SevenNet-0 (machine-learned potential) gives Al2AsSb (R3m) (+2% uniaxial strain along [11-20]) a lowest optical phonon at the zone centre (negative if imaginary) of 67.38 cm⁻¹.

PBE gives Sc2HfCoB4 (C2/m) a formation energy of -0.35 eV per atom.

PBEsol gives CdGeCO (P3m1) (on the lattice of SnGeCO) a computed band gap of 0.00 eV.

WC gives YInAl2N4 (R3m) (on the lattice of YInGa2N4) a computed smallest direct gap of 1.873 eV.

MACE-MPA-0 (machine-learned potential) gives PtP₂ (C2/c) (on the lattice of NiP2) (remark: without LO-TO splitting) a highest zone-center phonon frequency of 584 cm⁻¹.

CHGNet 0.3.0 (machine-learned potential) predicts that Sr₂MnSnO₆ (P4/mmm) (remark: not the ground state; without LO-TO splitting) has a highest zone-center phonon frequency of 611 cm⁻¹.

LDA predicts that ordered AlSe₀.₅S₀.₅ (P6̄m2) has a formation energy of -0.89 eV per atom.

GW (G0W0 from PBE) gives matlockite PbFCl (-3% biaxial strain in the (100) plane) a computed band gap of 5.15 eV. In the lab, unstrained PbFCl (P4/nmm) shows a band gap of 5.2 eV (single crystal, reflection spectroscopy).